Calculated properties

PET-OMat-S (machine-learned potential) run on CdInPTe (R3m) (remark: without LO-TO splitting) finished: highest-frequency Γ mode without LO–TO splitting = 273 1/cm
DFT-PBEsol run on tetragonal MgSc₂SiN₄ (#121) (remark: without LO-TO splitting) finished: highest-frequency Γ mode without LO–TO splitting = 759 1/cm
DFT-PBEsol run on AlB2-type TiB₂, (101̄0) plane strained biaxially by +1.2% (remark: without LO-TO splitting) finished: highest-frequency Γ mode without LO–TO splitting = 901 1/cm
PET-OMAD-S+D3(BJ) (machine-learned potential) run on In5P4Sb (Cm), +2% uniaxial strain along [100] (remark: without LO-TO splitting) finished: highest-frequency Γ mode without LO–TO splitting = 331 1/cm
BEEF-vdW run on rhombohedral Al₅N₂P₃ (#160) (remark: without LO-TO splitting) finished: highest-frequency Γ mode without LO–TO splitting = 703 1/cm
PET-OMAD-S (machine-learned potential) run on cubic Li₃PS₄ (#215) (remark: without LO-TO splitting) finished: highest-frequency Γ mode without LO–TO splitting = 527 1/cm
DFT-PBEsol run on cubic Rb₂SCl₆ (#225) (remark: without LO-TO splitting) finished: highest-frequency Γ mode without LO–TO splitting = 354 1/cm
PET-MAD-S 1.6 (machine-learned potential) run on orthorhombic Y₂Au₂Ga (#65) (remark: without LO-TO splitting) finished: highest-frequency Γ mode without LO–TO splitting = 175 1/cm
rVV10 run on trigonal ZrSnS₂Te₂ (#156), -0.75% strain applied along the [112̄0] axis (remark: without LO-TO splitting) finished: highest-frequency Γ mode without LO–TO splitting = 284 1/cm
DFT-PBEsol run on triclinic Cu₄Zn₂Sn₂Se₇S (#1), P = 1.5 GPa (remark: without LO-TO splitting) finished: highest-frequency Γ mode without LO–TO splitting = 316 1/cm
DFT (LDA) run on L21 VRu₂Si, P = 7.5 GPa (remark: not the ground state; without LO-TO splitting) finished: highest-frequency Γ mode without LO–TO splitting = 326 1/cm
DFT-PBEsol run on orthorhombic SO₂ (#40) (remark: without LO-TO splitting) finished: highest-frequency Γ mode without LO–TO splitting = 1204 1/cm [lab value: SO2 (Aea2): highest zone-centre phonon = 1322 cm⁻¹ (infrared absorption)]